{"formula": "cubic Pb2ErSbO6", "sg": "Fm-3m, cubic", "xc": "PBEsol", "largest atomic spin magnetic moment [μ_B]": 2.851}
{"formula": "orthorhombic AgFeSnSe4", "sg": "Imma, orthorhombic", "case": "-1% isotropic strain within the (001) plane", "xc": "HSEsol", "largest atomic spin magnetic moment [μ_B]": 1.344}
{"formula": "BaVO3", "sg": "P21/m", "xc": "B1WC", "largest atomic spin magnetic moment [μ_B]": 0.977}
{"formula": "Ba3Tb2O5Cl2", "sg": "I4/mmm", "case": "+2.4% biaxial strain in the (110) plane, other dimensions held", "xc": "HSEsol", "largest atomic spin magnetic moment [μ_B]": 5.861}
{"formula": "O", "sg": "P41212", "case": "at 6 GPa", "xc": "LDA", "remark": "doubtful: it relaxed to a cell whose proportions differ from the given one's by over 8%", "largest atomic spin magnetic moment [μ_B]": 0.466}
{"formula": "CsTiSe2", "sg": "C2/c", "xc": "LAK", "largest atomic spin magnetic moment [μ_B]": 0.885}
{"formula": "VBr3", "case": "2D form", "xc": "HSE06", "remark": "doubtful: the cells may be in different spin or electronic states, so their differences needn't come from the stated change", "largest atomic spin magnetic moment [μ_B]": 2.073}
{"formula": "trigonal Ho2CN2O2", "sg": "P-3m1, trigonal", "xc": "PBEsol", "largest atomic spin magnetic moment [μ_B]": 3.841}
{"formula": "ilmenite NiTiO3", "xc": "HSE06", "largest atomic spin magnetic moment [μ_B]": 1.720, "measured": "ordered moment 2.25 μB (ilmenite, for Ni)"}
{"formula": "rhombohedral MnTiCl6", "sg": "R-3, rhombohedral", "xc": "optB86b-vdW+SOC", "largest atomic spin magnetic moment [μ_B]": 4.353, "max. abs. orbital moment on a single atom [μ_B]": 0.004}
{"formula": "cubic Ag2ReCl6", "sg": "Fm-3m, cubic", "xc": "HSE12", "largest atomic spin magnetic moment [μ_B]": 2.673, "median optical transition energy E_med [eV]": 9.235}
{"formula": "orthorhombic U3O8", "sg": "Cmmm, orthorhombic", "case": "+0.75% isotropic strain within the (010) plane", "xc": "r²SCAN", "largest atomic spin magnetic moment [μ_B]": 1.049, "E(ε) − E(0) [meV per atom]": 1.729, "average in-plane stress (tensile positive) [GPa]": 2.837}
{"formula": "C6H8Cl6Cu2N4", "sg": "P-1", "case": "-2.4% biaxial strain in the (001) plane", "xc": "rVV10", "remark": "not the ground state", "largest atomic spin magnetic moment [μ_B]": 0.519, "E(ε) − E(0) [meV per atom]": 2.006, "average in-plane stress (tensile positive) [GPa]": -1.063}
{"formula": "cubic PuSi", "sg": "Fm-3m, cubic", "xc": "HISS", "remark": "not the ground state", "largest atomic spin magnetic moment [μ_B]": 5.037, "relative energy E_rel (reference: Pnma structure) [meV per atom]": 1069}
{"formula": "monoclinic H2MnO2", "sg": "C2/m, monoclinic", "xc": "SCAN", "largest atomic spin magnetic moment [μ_B]": 4.553, "measured": "H2MnO2 (trigonal, P-3m1): ordered moment 4.9 μB (for Mn, 4.2 K)"}
{"formula": "triclinic FeGe2F6", "sg": "P-1, triclinic", "case": "-3% isotropic strain within the (001) plane", "xc": "rev-vdW-DF2", "largest atomic spin magnetic moment [μ_B]": 3.645, "E(ε) − E(0) [meV per atom]": 4.528, "average in-plane stress (tensile positive) [GPa]": -1.250}
{"formula": "trigonal CoP2O6", "sg": "P-31m, trigonal", "xc": "LAK", "remark": "not the ground state", "largest atomic spin magnetic moment [μ_B]": 2.756}
{"formula": "Na3MoO4", "sg": "I-42m", "xc": "LDA", "largest atomic spin magnetic moment [μ_B]": 0.600}
{"formula": "trigonal PbMnWO6", "sg": "P312, trigonal", "case": "at the lattice parameters of BaMnWO6", "xc": "DSH", "largest atomic spin magnetic moment [μ_B]": 3.347}
{"formula": "Cs2UI6", "sg": "Fm-3m", "xc": "PBEsol", "largest atomic spin magnetic moment [μ_B]": 2.048}
{"formula": "orthorhombic Mg4La2NdPd4", "sg": "Immm, orthorhombic", "case": "at the lattice parameters of Mg4La2NdAg4", "xc": "PBEsol", "largest atomic spin magnetic moment [μ_B]": 3.247}
{"formula": "wurtz-stannite Cu2FeSiS4", "case": "spin-parallel state", "xc": "TM", "largest atomic spin magnetic moment [μ_B]": 3.135, "measured": "Cu2FeSiS4 (Pmn21): ordered moment 2.9 μB (for Fe, 2 K, neutron powder diffraction)"}
{"formula": "monoclinic FeO2Br", "sg": "C2/m, monoclinic", "xc": "HSE06", "largest atomic spin magnetic moment [μ_B]": 4.200}
{"formula": "monoclinic Au2Co2TeO6", "sg": "C2/m, monoclinic", "xc": "r²SCAN", "largest atomic spin magnetic moment [μ_B]": 2.668}